Computed values

Janus SnSSe (space group P3m1) | PBE+D3(BJ) | calculated band gap 0.75 eV; vs lab value: SnSSe (alloy, P-3m1): band gap 1.59 eV (nanostructure, diffuse reflectance)